Calculated properties

HSE06 run on ordered CdTe₀.₂₅S₀.₇₅ (P-43m, #215) finished: calculated band gap = 1.6 eV
r2SCAN run on rock-salt BaO finished: shear modulus = 37 GPa, Young's modulus = 96 GPa [measured: shear modulus 35.4 GPa]
r2SCAN run on ZrSi₂ (Cmcm, #63) finished: shear modulus = 101 GPa, Young's modulus = 241 GPa [measured: Young's modulus 234.8 GPa (ceramic, 293 K, hot pressed, grain size 20-30 um)]
HSE06 run on TaLaON₂ (Fmmm, #69) finished: calculated band gap = 1.6 eV [measured: TaLaON2 (phase not stated): optical gap 2.0 eV (powder, diffuse reflectance onset)]